First-principles data

## Cd4 I3 P2 [Pbca]
HSE results
volume: 29.7 Å³ per atom
experiment: volume = 28.83 Å³/atom (diffraction)

## K2Mg(CO3)2 (potassium magnesium carbonate) [R-3m]
r2SCANh results
formation energy: -2.07 eV per atom

## Ba2 Cl2 Cu3 O4 [I4/mmm]
GGA-PBE results
formation energy: -1.54 eV per atom

## Ba1 O5 Y2 Zn1 [Pnma]
BLYP results
electronic permittivity: 4.40

## Cs2SO4 [Pnma]
rev-vdW-DF2 results
lattice constant a: 8.229 Å
lattice constant b: 6.233 Å
lattice constant c: 10.912 Å
experiment: a = 6.26 Å (oP28, on the paper's own axes)

## thenardite-type silver sulfate
r2SCAN+rVV10 results
lattice constant a: 5.522 Å
lattice constant b: 10.814 Å
lattice constant c: 12.546 Å
experiment: a = 5.796, b = 10.224, c = 12.667 Å (diffraction, on the paper's own axes)

## Ni2VGa [Fm-3m]
HSE06+D3 results
lattice constant a: 5.733 Å
experiment: a = 5.806 Å (diffraction)

## ZnS2 (zinc disulfide) [Pa-3]
r2SCAN0 results
calculated least direct gap: 3.82 eV